cubic GaP by r2SCAN0 → lattice constant a 5.436 Å; vs experimental value: a = 5.45 Å (zincblende, table headed low temperature)
AsI$_3$ [R$\bar{3}$] by rVV10 (remark: it relaxed far from the starting structure) → lattice constant a 7.221 Å, lattice constant c 20.156 Å; vs experimental value: a = 7.215, c = 21.468 Å
orpiment (As$_2$S$_3$) [P2$_1$/c] by vdW-DF2 → lattice constant a 4.579 Å, lattice constant b 10.212 Å, lattice constant c 12.669 Å, cell angle β 110.81 degrees; vs experimental value: a = 4.22, b = 9.57, c = 11.46 Å (monoclinic layered orpiment, powder XRD, on the paper's own axes)
ilmenite FeTiO$_3$ [R$\bar{3}$] by optB86b-vdW → lattice constant a 5.052 Å, lattice constant c 13.943 Å; vs experimental value: a = 5.08, c = 14.04 Å